Computed values

Task: estimate the DFT (r2SCAN) result for Rb3Ag (space group C2/m).
Answer: net magnetic moment μ 0.00 μB/atom

Task: estimate the DFT (r2SCAN) result for CdP2 (space group Pna21) (carriers: holes, per-atom: 0.1).
Answer: ω_log (r2SCAN, 0.1 holes/atom) 14.5 meV

Task: estimate the HSEsol result for MgAl2Te4 (space group I-4, #82).
Answer: volume per atom 31.7 Å³ per atom

Q: What does r2SCAN+rVV10 give for the (110) surface of Sr2TiTaO6 (space group Fm-3m)?
A: The electron work function is 2.79 eV.

Task: estimate the Boltzmann equation in PET-OMat, on a structure that the potential relaxed and DFT didn't result for CaFeN (space group P42/mmc) (temperature: 300) (remark: without scattering by electrons or spins; metallic, and in good metals electrons carry most of the heat; the lattice part leaves out scattering by electrons, so may be too high).
Answer: MLIP-BTE ⟨κ_lat⟩ at room temperature 11.07 W m-1 K-1, lattice thermal conductivity along the most conductive direction at room temperature from the Boltzmann transport equation with a machine-learned potential 13.75 W m-1 K-1, lowest directional lattice thermal conductivity at room temperature from the Boltzmann transport equation with a machine-learning interatomic potential 5.70 W m-1 K-1, ratio of κL along the most conductive direction to that along the least conductive at room temperature (Boltzmann transport, ML interatomic potential) 2.41, MLIP-BTE average κ_lat at room temperature with no isotope scattering 11.24 W m-1 K-1 and BTE-calculated a-axis lattice thermal conductivity κL at room temperature using a machine learning potential (MLP) 13.75 W m-1 K-1

Q: What does Boltzmann equation in the hybrid HSE06 give for famatinite-type In0.25Ga0.75N (temperature: 300)?
A: The HSE06 lattice thermal conductivity κ_lat at room temperature, averaged over x, y and z is 87.0 W m-1 K-1, the smallest principal value of the HSE06 BTE lattice thermal conductivity tensor at room temperature is 85.67 W m-1 K-1, the ratio of maximum to minimum directional lattice thermal conductivity at room temperature from the Boltzmann transport equation with HSE06 is 1.03, the mean frequency-normalised phonon linewidth at room temperature from HSE06 Boltzmann transport is 0.20 % and the relative coherence contribution to the lattice thermal conductivity at room temperature (BTE, HSE06) is 0.00 %.
Experimentally, In0.25Ga0.75N (alloy, P63mc) has a thermal conductivity of 2.8 W/(m K) (film, 608 nm, 295 K, time-domain thermoreflectance).

Task: estimate the DFT (r2SCAN) result for Li3Mn3Sn2(0001) (space group P-3m1, #164).
Answer: surface energy 0.50 J/m2

Q: What does DFT (PBEsol) give for TiMnCo4Zn2(103) (space group P4/mmm, #123)?
A: The surface energy is 2.60 J/m2.

Task: estimate the DD-r2SCANH with spin-orbit coupling result for IrSiSe (space group P21/c, #14).
Answer: theoretical band-gap energy 1.47 eV

Q: What does optB86b-vdW give for Pt2Hg (space group P-3m1, #164)?
A: The net magnetic moment μ is 0.00 μB/atom.

Q: What does DFT (r2SCAN) give for Sc7O2N5 (space group Immm)?
A: The bulk modulus is 207 GPa.

Task: estimate the DFT (r2SCAN) result for CaBeO2(01-11) (space group P3121, #152).
Answer: surface energy 1.42 J/m2

Q: What does Meep, on r2SCAN+rVV10 give for Zn4In15GaO4N16 (space group P1) (gap: own, wavelength: 193, period: 100, width: 30, height: 150)?
A: The wire-grid polarisation extinction ratio for 193 nm light is 28.4 dB and the TM transmittance of the wire-grid polarizer at 193 nm is 31 %.

Q: What does DFT (r2SCAN) give for the (100) surface of Ru2TiGe (space group Fm-3m)?
A: The surface energy is 2.85 J/m2.

Q: What does DFT (r2SCAN) give for YGa3(BO3)3(OH)3 (space group R3, #146)?
A: The bulk modulus is 147 GPa.

Q: What does DFT (r2SCAN) give for Lu5Zr2TiN8 (space group R-3m, #166)?
A: The theoretical band-gap energy is 0.00 eV.

Task: estimate the r2SCAN+rVV10 result for rock-salt GaTe (space group Fm-3m).
Answer: net magnetic moment μ 0.00 μB/atom

Task: estimate the hybrid DFT (HSE06) result for CdZnTeS (space group Pca21, #29).
Answer: net magnetic moment μ 0.00 μB/atom

Task: estimate the DFT (r2SCAN) result for Ti5ON4 (space group C2/m, #12).
Answer: enthalpy of formation -2.10 eV atom⁻¹

Q: What does DFT (r2SCAN) give for SrLaTiTaO4N2 (space group P1, #1)?
A: The shear modulus G is 98 GPa and the E is 245 GPa.

Q: What does hybrid DFT (HSE06) give for CsMoBr4 (space group R3m)?
A: The theoretical band-gap energy is 2.84 eV.

Q: What does DFT (r2SCAN) give for TaNb2B2 (space group P4/mbm, #127)?
A: The shear modulus G is 186 GPa and the E is 450 GPa.

Task: estimate the Boltzmann equation in r2SCAN+rVV10, with Se's mass set to 31 result for CdIn4P4Se (space group R3m, #160) (temperature: 300, mass of: Se, mass: 31.0).
Answer: coherence fraction κC/(κP + κC) at room temperature from r2SCAN BTE calculations with one element's mass modified 0.44 %, four-phonon scattering fraction for heat-carrying modes at room temperature from the Boltzmann transport equation with r2SCAN and an altered atomic mass for one element 26.9 %, mean free path above which phonons carry half of the heat at room temperature (Boltzmann transport equation, r²SCAN, altered mass for one element) 155.6 nm, BTE-calculated LTC along the a axis at room temperature using r2SCAN with one element assigned a different mass 19.79 W m-1 K-1, phonon thermal conductivity along the b axis at room temperature from r²SCAN Boltzmann transport calculations with the mass of one atomic species modified 19.79 W m-1 K-1 and lattice thermal conductivity along the c axis at room temperature (BTE, r2SCAN, one element's mass modified) 12.53 W m-1 K-1

Task: estimate the r2SCAN+rVV10 result for Cs4OAt2 (space group Pbam, #55).
Answer: net magnetic moment μ 0.00 μB/atom